Task: estimate the PBE result for Ru2Si2Tb in I4/mmm.
Answer: volume per atom 17 Å³ per atom
In experiments on it, the volume is 16.22 Å³/atom (diffraction).

Task: estimate the r²SCAN result for Br6LaSb in P3.
Answer: volume per atom 35 Å³ per atom

Q: What does r²SCAN give for ordered Cs0.6Na0.4Br in Pmmm?
A: The volume per atom is 39 Å³ per atom.

Q: What does r²SCAN+rVV10 give for AgI4Sb in Imma?
A: The volume per atom is 37 Å³ per atom.

Q: What does r²SCAN give for P3Ru in P-1?
A: The volume per atom is 16 Å³ per atom.

Q: What does r²SCAN give for Mg3NiO4 in Pm-3m?
A: The volume per atom is 9 Å³ per atom.

Q: What does r²SCAN+U+rVV10 give for CaMn2O4 in Cmcm?
A: The volume per atom is 11 Å³ per atom.
In the lab, CaMn2O4 (Pbcm) shows a volume of 10.91 Å³/atom (300 K, diffraction).

Task: estimate the r²SCAN+U result for MnV4O5 in P21/m.
Answer: volume per atom 10 Å³ per atom

Task: estimate the r²SCAN result for BaLu2O4 in Cmcm.
Answer: volume per atom 15 Å³ per atom

Task: estimate the r²SCAN0 result for F6Rb2TlY in Fm-3m.
Answer: volume per atom 22 Å³ per atom

Q: What does r²SCAN give for AlSe3Zr in P21/c?
A: The volume per atom is 27 Å³ per atom.

Task: estimate the PBE result for CaGa2N4Si in Pmn21.
Answer: volume per atom 12 Å³ per atom

Task: estimate the PBE result for Cs3CuO3 in R3.
Answer: volume per atom 29 Å³ per atom

Task: estimate the r²SCAN+rVV10 result for Te5O4F22 in I4/mmm.
Answer: volume per atom 19 Å³ per atom
In experiments on Te5O4F22 (I41/a), the volume is 15.81 Å³/atom (diffraction).

Task: estimate the r²SCAN result for cubic perovskite AlLaO3.
Answer: volume per atom 11 Å³ per atom
Experiment gives AlLaO3 (Pm-3m) a volume of 11.08 Å³/atom (diffraction).

Q: What does r²SCAN give for H4MnSc in P4/mmm (spin polarization neglected)?
A: The volume per atom is 7 Å³ per atom.

Q: What does r²SCAN give for B6Hf2Zr in P63/mmc?
A: The volume per atom is 10 Å³ per atom.

Task: estimate the r²SCAN result for Cd3CsLuTe5 in R3m.
Answer: volume per atom 37 Å³ per atom

Task: estimate the r²SCAN result for fcc Ba.
Answer: volume per atom 67 Å³ per atom
In the lab, Ba (Im-3m) shows a volume of 62.50 Å³/atom (5 K, diffraction).

Q: What does r²SCAN+U give for F5Mn2Tl in Imm2?
A: The volume per atom is 17 Å³ per atom.

Q: What does r²SCAN+U give for CrCsF7Zr in Amm2?
A: The volume per atom is 16 Å³ per atom.

Task: estimate the r²SCAN+rVV10 result for PdICl in R-3.
Answer: volume per atom 27 Å³ per atom

Task: estimate the r²SCAN result for ScWRe in Imma.
Answer: volume per atom 18 Å³ per atom

Q: What does r²SCAN give for IO4Rb in I41/a?
A: The volume per atom is 19 Å³ per atom.
In the lab, it shows a volume of 19.04 Å³/atom (diffraction).